DFT results

When cubic cesium platinum hydride (Cs2PtH6) (Fm-3m) is calculated with r2SCAN meta-GGA, the bulk modulus is 14 GPa. When cubic ordered Mg0.75Zn0.25O (Pm-3m) (+1.6% biaxial strain in the (001) plane) is calculated with DFT (PBE), the volume is 9.9 Å³/atom. When B1 ZrN is calculated with DFT-LDA, the lattice constant a is 4.531 Å, the density is 7.514 g/cm³ and the mean distance to the nearest neighbour is 2.265 Å. In the lab, ZrN (Fm-3m) shows a = 4.567 Å (NaCl type) and a density of 7.09 g/cm³ (fcc). When monoclinic hafnium selenide (HfSe2) (P2_1/c) is calculated with r2SCAN meta-GGA, the lowest optical phonon at the zone centre (negative if imaginary) is 51.51 cm⁻¹. We ran WC on cubic potassium telluride (K2Te) (Fm-3m) (+6.75% shear strain between [001] and [110]) and found that its mean electron mass is 0.29 m_e. We ran GW (G0W0@PBEsol) on trigonal ordered Mg0.25Zn0.75O (P3m1) (+4.5% uniaxial strain along [0001]) and found that its calculated band gap is 2.29 eV. As measured, Mg0.25Zn0.75O (alloy, wurtzite, P63mc) has a band gap of 3.8 eV (film, 300 K, optical absorption). When trigonal platinum sulfide (PtS2) (P-3m1) (+1% biaxial strain in the (0001) plane) is calculated with DFT-LDA, the energy relative to the unstrained cell is 2.833 meV/atom and the mean in-plane stress, positive in tension is 2.735 GPa. When cubic Ag-Bi compound Ag3Bi (Pm-3m) is calculated with DFT (PBEsol) (remark: without LO-TO splitting), the top optical phonon is 127 cm-1. When MoReTe4 (P-6m2) is calculated with DFT-LDA, the net moment is 0.06 μB/atom. We ran DFT (PBEsol) on spinel Rh2CdO4 (on the lattice of ZnRh2O4) and found that its mean electron mass is 0.49 m_e. When Ga4P3As (Cm) (+3% uniaxial strain along [010]) is calculated with HSE06@PBE, the calculated smallest direct gap is 1.692 eV. When cubic Cs-Bi compound Cs3Bi (Fm-3m) (at 2 GPa) is calculated with r2SCAN+SOC, the shear modulus (Hill average) is 6.70 GPa, the Young's modulus (Hill average) is 17.95 GPa, the elastic constant C11 is 20.84 GPa, the elastic constant C12 is 17.56 GPa and the elastic constant C44 is 15.35 GPa.